Calculated properties

Crystal, Space group, Case, Method, Result, observed
InGa2P3, P3m1, "neutral Ga vacancy (site 1 of 4), 36-atom cell", r2SCAN, mean outward shift of the defect site's first shell of neighbours -0.039 Å; largest shift of a host atom 0.094 Å, -
4H-SnS2, No. 186, "rhodium on the tin site, 1-in-8 replacement", r2SCAN+rVV10, substitution energy 0.56 eV, -
MnAsSe4, -, "neutral vacancy on the manganese sublattice in a sheet, calculated in a cell of 36 atoms", r2SCAN, work function 5.72 eV, -
IrLaCa2(010) surface, No. 62, 4.8 Å thick layer, mBEEF, work function 2.58 eV, -
wolframite-type MgMoO4, P2/c, "Hf substituting for Mo, 1 in 4", GW (G0W0 from r2SCAN), calculated widest gap near the Fermi level 2.467 eV; calculated gap between filled and empty levels 1.233 eV, "undoped MgMoO4 (C2/m): band gap = 4.97 eV (single crystal, optical absorption edge)"
TaHf2Se3Te3, No. 156, "neutral selenium-on-tellurium antisite defect (site 3 of 3), calculated in a cell of 36 atoms", r2SCAN+D3(BJ), density of states within about 0.4 eV of the Fermi level 0.329 states/eV per atom, -
Cu3AsS4, No. 215, "gallium on the copper site, 1-in-12 replacement", HSE06, density of states within about 0.4 eV of the Fermi level 0.162 states/eV per atom, -
Ga2InP2Sb(010) surface, No. 44, 4.1 Å thick layer, r2SCAN, surface energy 0.52 J/m², -
Sc4Se3S, No. 65, "neutral vacancy on the selenium sublattice (site 2 of 2), 32-atom host supercell, chemical potentials taken from the elemental phases", PET-OMat-S (machine-learned potential), defect formation energy 3.69 eV, -
Ce2SeF4(10-11) surface, No. 166, 7.0 Å thick layer, PBEsol, surface energy 0.95 J/m², -
Mo3Nb2Ti(110) surface, No. 38, 7.8 Å thick layer, PBEsol, density of states within about 0.2 eV of the Fermi level 1.162 states/eV per atom, -
ICl, No. 63, "tellurium on the iodine site, 1-in-16 replacement", r2SCAN+D3(BJ), calculated widest gap near the Fermi level 0.705 eV; calculated gap between filled and empty levels 0.705 eV, -
Y2CBr2, No. 166, "two-dimensional crystal, 1L", rVV10, electron affinity 4.87 eV, -
AlAuTi(110) surface, No. 107, 8.3 Å thick layer, r2SCAN, work function 4.38 eV, -
In3Pt2La3, No. 189, "calcium on the lanthanum site, 1-in-9 replacement", PBEsol, lattice constant a 7.773 Å; lattice constant c 3.876 Å; mean distance from the doped site to its 10 nearest neighbours 3.224 Å; change in volume per atom -0.852 %, -
GaInSb2, No. 6, "sulfur on the antimony site (site 5 of 6), 1-in-12 replacement", HSE06, calculated gap between filled and empty levels 0.000 eV, -